Simulation summary

tetragonal BiBa4TeSBr (I-4m2, no. 119)
functional: r2SCAN0
mean atomic volume: 40.6 Å3/atom

TaV2SiC4 (P3m1)
functional: LDA
mean atomic volume: 11.4 Å3/atom

CsAuSe2O8 (P-1)
functional: PBEsol
mean atomic volume: 17.9 Å3/atom

monoclinic Bi2Sr2O2Te3 (C2/m, no. 12)
functional: MS0
formation energy: -1.44 eV per atom

CsIF6 (R-3), +1% biaxial strain in the (10-10) plane
functional: PBEsol
static dielectric constant: 8.3

Ba2N2F (C2/c), -2% biaxial strain in the (001) plane
functional: PBEsol
calculated band gap: 0.00 eV

KGeP (R3m)
functional: SG4
harmonic average of the effective mass of holes over crystal directions: 0.331 m_e
VRH shear modulus G: 26.97 GPa
VRH-averaged elastic modulus E: 66.09 GPa
C11: 90.39 GPa
C12: 23.10 GPa

rhombohedral Zn4CdS2Se3 (R3m, no. 160)
functional: r2SCAN-L
harmonic average of the effective mass of holes over crystal directions: 0.318 m_e

trigonal InGa2Sb2 (P-3m1, no. 164)
functional: r2SCAN+SOC
formation energy: 0.00 eV per atom

orthorhombic TaGa2AsO8 (Cmmm, no. 65), -1.2% equibiaxial strain in (010)
functional: PBEsol
remark: without LO-TO splitting
highest phonon wavenumber at q = 0 (without LO–TO splitting): 895 cm^-1

hexagonal Zn5Au (P-62m, no. 189)
functional: LDA
calculated band gap: 0.00 eV

MgAu2AgAl2 (P-3m1)
functional: SevenNet-l3i5 (machine-learned potential)
lowest optical phonon frequency at Γ (imaginary shown as negative): 54.62 cm^-1

tetragonal AuIrTi4 (P4/mmm, no. 123), cell parameters taken from Ti4IrCu
functional: PET-OMat-S (machine-learned potential)
lowest optical phonon frequency at Γ (imaginary shown as negative): 80.39 cm^-1

baddeleyite-type hafnium(IV) oxide, +2% [001] uniaxial strain
functional: HSE06
calculated direct gap Eg,dir: 5.788 eV
measured: unstrained HfO2 (monoclinic, P21/c): smallest direct gap 5.61 eV (powder, 300 K, diffuse reflectance)

KNaCdTe2 (I-4m2)
functional: vdW-DF3-opt1
formation energy: -0.79 eV per atom

trigonal Zn6S2SeTe3 (P3m1, no. 156)
functional: LDA
calculated direct gap Eg,dir: 0.158 eV

rock-salt titanium(IV) carbide, +2% [111] uniaxial strain, lateral dimensions fixed
functional: HISS
lowest optical phonon frequency at Γ (imaginary shown as negative): 499.9 cm^-1

rhombohedral Al5AsSb4 (R3m, no. 160)
functional: vdW-DF2
calculated direct gap Eg,dir: 0.556 eV

cubic SnOsNbLi (F-43m, no. 216)
functional: PBEsol+DMFT
maximum PM-phase persistent d-shell moment: 0.035 μ_B
largest instantaneous d-shell moment m_inst: 1.695 μ_B

TiRuAl4 (Cmmm)
functional: PBEsol
remark: without LO-TO splitting
highest phonon wavenumber at q = 0 (without LO–TO splitting): 418 cm^-1

tetragonal CaSrO2 (P4/mmm, no. 123)
functional: r2SCAN
crystal density: 4.253 g/cm³
mean nearest-neighbour distance: 2.497 Å
average distance from Sr to its 6 nearest neighbors: 2.498 Å
average distance from Ca to its 6 nearest neighbors: 2.498 Å

InGaSe2Te (Cm), -0.75% biaxial strain in the (001) plane
functional: rVV10
strain energy Es: 0.929 meV/atom
half-trace of the in-plane stress tensor (compression negative): -0.697 GPa

In3GaAlP5 (Cm), at 4 GPa
functional: PBEsol
mean atomic volume: 22.1 Å3/atom

beta-divanadium nitride
functional: N12
mean atomic volume: 10.1 Å3/atom